Computed values

Ca2 Cr1 P3 in P-1, No. 2 by HSE06 hybrid DFT => calculated band-gap energy 0.0 eV
Bi1 Cl6 K1 Mn1 in P312, No. 149, ↑↓↑↓ spin stacking of (10-10) planes by HSE06 hybrid DFT => magnetic moment per atom 0.0 μ_B/atom
Pd2 Se6 W1 in C2/m, No. 12 by HSE06 hybrid DFT (remark: doubtful: it includes the strain energy of another functional's geometry) => ΔE_f -0.2 eV/atom
Co3 Sb1 in Pm-3m, No. 221 by WC => B_0 224 GPa
Ag1 Au2 Bi2 Ni3 in Amm2, No. 38 by OFR2 => D(E) averaged from about 0.2 eV below to about 0.2 eV above E_F 0.573 states/eV per atom
SrLaVO4 in Fmm2 by HSE06 hybrid DFT (remark: doubtful: it includes the strain energy of another functional's geometry) => ΔE_f -3.1 eV/atom
Br2 Cl4 Rb2 Te1 in I4/mmm, No. 139, under uniaxial strain of -1.6% in the [110] direction by DFT (PBEsol) => m_e* 0.47 m0
ScHgIn2 in P4/mmm by optPBE-vdW => D(E) averaged from about 0.2 eV below to about 0.2 eV above E_F 0.418 states/eV per atom, average Fermi velocity 7.151 10⁵ m/s
Co1 Rh1 Ti4 in P4/mmm, No. 123 by r2SCAN meta-GGA => mass per unit volume 6.660 g/cm3, nearest-neighbor distance averaged over all atoms 2.630 angstrom, unit-cell edge length a 3.013 angstrom, length of lattice vector c 9.706 angstrom, ⟨d⟩ from the Rh site to its 12 NNs 2.782 angstrom
carborundum in P3m1, No. 156, under uniaxial strain of -2% in the [1-100] direction by r2SCAN meta-GGA => mean atomic volume 10 Å3/atom [measured: unstrained SiC (R3m): volume = 10.33 Å³/atom (diffraction)]
CoB in I41/amd, +1% biaxial strain in the (001) plane by r2SCAN meta-GGA => mean atomic volume 8 Å3/atom [measured: unstrained CoB (Pnma): volume = 7.86 Å³/atom (diffraction)]
Bi1 Sb3 Zr2 in Fmm2, No. 42 by MACE-MPA-0 (machine-learned potential) => softest optical mode frequency at q = 0 (negative if unstable) 28.10 cm^-1
Au1 C2 Cs1 in P42/mmc, No. 131 by PET-OMat-S+D3(BJ) (machine-learned potential) => mean atomic volume 30 Å3/atom
KTlC2O6 in R-3 by HSE06 hybrid DFT (remark: doubtful) => reciprocal of the direction-averaged inverse hole effective mass 3.020 m0
C8H21NO4Se in P-1 by rVV10 => calculated band-gap energy 3.8 eV
Al5 As1 In2 P6 in R3m, No. 160 by r2SCAN meta-GGA => reciprocal of the direction-averaged inverse hole effective mass 0.427 m0
Al2 Mg1 Se4 in Ama2, No. 40 by HSE06 hybrid DFT => mass per unit volume 3.659 g/cm3, nearest-neighbor distance averaged over all atoms 2.397 angstrom, unit-cell edge length a 8.039 angstrom, unit-cell edge length b 8.099 angstrom, length of lattice vector c 10.99 angstrom
C2As2F12N2Te4 in P21/c, at 4 GPa by rVV10 => mean atomic volume 16 Å3/atom
In3B2As2Sb3 in R3m by r2SCAN meta-GGA => D(E) averaged from about 0.2 eV below to about 0.2 eV above E_F 0.195 states/eV per atom
As1 Ba2 Cs2 P1 in P4mm, No. 99 by MACE-MPA-0 (machine-learned potential) => ΔE_f -0.7 eV/atom
Ca2 Cl1 Cr1 O3 in P4/nmm, No. 129 by DFT-LDA => c44 47.98 GPa, maximum local spin moment 2.265 μ_B, polycrystalline Poisson's ratio ν (Hill average) 0.245
Ag2 Yb1 in Fd-3m, No. 227 by TPSS => D(E) averaged from about 0.2 eV below to about 0.2 eV above E_F 0.648 states/eV per atom
Cr3Al4 in I4/mmm, -2.4% biaxial strain in the (001) plane, other dimensions held by DFT (PBEsol) => magnetic moment per atom 0.3 μ_B/atom
Ba2 O3 Zn1 in Immm, No. 71, under uniaxial strain of -1% in the [100] direction by DFT (PBEsol) => mean atomic volume 17 Å3/atom [measured: unstrained Ba2 O3 Zn1 (C2/c): volume = 17.36 Å³/atom (diffraction)]
C4 Mg1 N8 Zn3 in R-3m, No. 166 by DFT (PBEsol) => c33 404.0 GPa, c44 8.31 GPa, polycrystalline Poisson's ratio ν (Hill average) 0.380
B1 Ca1 Pt3 in P4mm, No. 99 by DFT (PBEsol) => c33 240.6 GPa, c44 16.17 GPa, polycrystalline Poisson's ratio ν (Hill average) 0.399, longitudinal sound speed in the polycrystalline material 4.095 km s⁻¹, transverse wave speed c_T in a polycrystalline solid 1.681 km s⁻¹, Debye temperature (elastic) 227.6 K
Ga1 In3 Mg12 Zn2 in P-6, No. 174, (10-10) biaxial strain, ε_∥ = +3%, ε_⊥ = 0 by PET-OMat-S (machine-learned potential) => energy relative to the unstrained structure 10.82 meV per atom, half-trace of the in-plane stress tensor (compression negative) 2.497 GPa
As4 B3 Ga2 N1 in R3m, No. 160 by r2SCAN meta-GGA => D(E) averaged from about 0.2 eV below to about 0.2 eV above E_F 0.063 states/eV per atom
AgC6F5 in Cmcm by rev-vdW-DF2 => mean atomic volume 13 Å3/atom [measured: volume = 13.15 Å³/atom (173 K, diffraction)]
Ca4Ir4Si3Ge in R3 by r2SCAN meta-GGA => ΔE_f -0.8 eV/atom
Cr1 Nb1 Se5 in P21/m, No. 11 by HSE12s => maximum local spin moment 3.182 μ_B
UPb2 in Cmmm by TASK => D(E) averaged from about 0.2 eV below to about 0.2 eV above E_F 0.867 states/eV per atom, spin polarization ratio near the Fermi energy 49.77 %, maximum local spin moment 2.840 μ_B